B33 NiZr was studied in DFT (PBE), where its longitudinal speed of sound equals 5.04 km/s, its transverse speed of sound equals 2.23 km/s and its Debye temperature equals 287 K. In the lab, NiZr (Cmcm) shows a Debye temperature of 270 K (CrB type). B20 iron monosilicide was studied in BEEF-vdW, where its longitudinal speed of sound equals 8.06 km/s, its transverse speed of sound equals 4.78 km/s and its Debye temperature equals 709 K. Measurements on it find a Debye temperature of 680 K (B20, from elastic constants). orthorhombic iodine was studied in DFT-LDA, where its longitudinal speed of sound equals 2.50 km/s, its transverse speed of sound equals 1.48 km/s and its Debye temperature equals 128 K. In the lab, I (Cmce) shows a Debye temperature of 106 K (calorimetric, heat capacity Debye fit). cubic cobalt diselenide was studied in revPBE, where its longitudinal speed of sound equals 4.88 km/s, its transverse speed of sound equals 2.87 km/s and its Debye temperature equals 368 K. Experiment gives it a Debye temperature of 345 K (calorimetric, low-temperature specific heat). Bi2Ca [Cmcm] was studied in DFT-LDA, where its longitudinal speed of sound equals 2.98 km/s, its transverse speed of sound equals 1.61 km/s and its Debye temperature equals 173 K. As measured, it has a Debye temperature of 157 K (orthorhombic ZrSi2 type, single crystal, calorimetric, low-temperature specific heat in 500 Oe). chromium tetraphosphide [C2/c] was studied in DFT (PBE), where its longitudinal speed of sound equals 8.15 km/s, its transverse speed of sound equals 5.07 km/s and its Debye temperature equals 664 K. alpha-manganese(II) orthosilicate was studied in r²SCAN+rVV10, where its longitudinal speed of sound equals 6.95 km/s, its transverse speed of sound equals 3.51 km/s and its Debye temperature equals 518 K. Measurements on it find a longitudinal speed of sound of 6.988 km/s (olivine, single crystal, 298 K, Hill average of single-crystal constants, resonance), a transverse speed of sound of 3.636 km/s (olivine, single crystal, 298 K, Hill average of single-crystal constants, resonance) and a Debye temperature of 535.2 K (olivine, single crystal, 298 K, from elastic constants, Hill average of single-crystal constants, resonance). Within rVV10, spinel iron chromium sulfide [Fd-3m] is found to have a longitudinal speed of sound of 5.97 km/s, a transverse speed of sound of 3.23 km/s and a Debye temperature of 413 K. Experimentally, FeCr2S4 (Fd-3m) has a Debye temperature of 250 K (cubic spinel, Moessbauer Debye temperature, Moessbauer spectroscopy).